Computed values

Compound	Space group	Case	Theory	Remark	Calculated band gap [eV]	experiment
Pb2TlNbO6	Amm2	-	HSE06@PBE	-	2.55	-
InB2AlP4	Amm2	-	HSE06@PBE	doubtful: the k-points may have missed a band edge, or a crossing of bands	1.10	-
InBN2	P3m1	-	PBE0	-	2.58	-
Ti3Pd3GeSi2	P-62m	-	WC	-	0.00	-
MoSeTe	P-6m2	(0001)-plane biaxial strain: +0.5%	HSE06	-	0.97	-
Ti2Ta2NbCo5	P4/mmm	-	PBEsol	-	0.00	-
Al3GaAs4	P-43m	(111)-plane biaxial strain: +4.5%	HSE06	-	1.22	unstrained Ga0.25Al0.75As (alloy, F-43m): band gap 2.0 eV (300 K, indirect, Schottky barrier photoresponse)
SiWO5	Pm	(001)-plane biaxial strain: +1.5%	GW (G₀W₀@PBE)	-	4.21	-
Pt2NiAg2Cu7	Pmm2	+2% biaxial (001) strain at constant perpendicular cell length	RPBE	-	0.00	-
RbKCd2F6	P4/mmm	constrained to the RbKHg2F6 lattice	PBEsol	-	2.88	-
VMoC	P3m1	(11-20)-plane biaxial strain: +1%	r2SCAN	-	0.00	unstrained VMoC (hexagonal): band gap 0 eV (a metal, no gap)
SnO	Pmn21	+2% uniaxial deformation along [001]	HSE06+D3(BJ)	-	2.00	unstrained SnO (P4/nmm): band gap 0.7 eV
Sn2GeSiO8	Pm	(001)-plane biaxial strain: -1.5%	PBEsol	-	1.68	-
Li2CuSb	F-43m	+2% biaxial strain in the (001) plane, other dimensions held	HSE06	-	0.93	-
Ba2GaTaO6	P4/mmm	-	HSE06	-	2.64	-
ZrSe2	Pa-3	-	r2SCAN+rVV10	-	0.00	ZrSe2 (phase not stated): band gap 1.2 eV (single crystal, 298 K, indirect, E perpendicular to c, optical transmission)